Computed values

## KSrTi2O6 (P4/mmm)
WC results
computed electronic band gap: 0.0 eV

## BeAu2 (I4/mmm, tetragonal)
AM05 results
computed electronic band gap: 0.0 eV

## LuInOSe2 (P4/nmm)
LDA results
computed electronic band gap: 0.4 eV

## CdHg2Zn2S5 (Imm2, orthorhombic)
r2SCAN0 results
computed electronic band gap: 2.3 eV

## ordered MgS0.5Te0.5 (P3m1, trigonal)
PBE0 results
computed electronic band gap: 3.0 eV

## BSi2As (I-42d, tetragonal), +0.75% biaxial strain in the (001) plane
B3PW91 results
computed electronic band gap: 1.1 eV

## HfPtTi2S8 (P3m1, trigonal)
r²SCAN results
computed electronic band gap: 0.4 eV

## Ca4TaSbN6 (C2, monoclinic)
evGW@r2SCAN results
computed electronic band gap: 2.9 eV

## InAl2BAs4 (P3m1, trigonal)
HISS results
computed electronic band gap: 0.3 eV

## SiSe2 (I-42d, tetragonal), at 3 GPa
DD-RSH-CAM results
computed electronic band gap: 3.2 eV
experiment: SiSe2 (phase not stated) at ambient pressure: band gap = 2.4 eV

## LaInS2 (R-3m, rhombohedral), on the lattice of LaAuS2
r²SCAN results
computed electronic band gap: 0.0 eV

## TaP (I4_1md, tetragonal), -1.6% biaxial strain in the (001) plane
GGA-PBEsol results
computed electronic band gap: 0.0 eV
experiment: unstrained TaP (I41md): band gap = 0 eV (metallic, no gap)

## Rb2LiRhBr6 (P-3m1, trigonal)
TASK results
computed electronic band gap: 1.9 eV

## Mg2Zn2SO3 (Cm, monoclinic)
HSE results
computed electronic band gap: 2.2 eV

## YWN3 (P2_1/m, monoclinic)
DD-RSH-CAM results
computed electronic band gap: 2.7 eV

## CsAcSe2 (P6_3/mmc, hexagonal), -0.8% biaxial strain in the (11-20) plane
PBE0 results
computed electronic band gap: 4.0 eV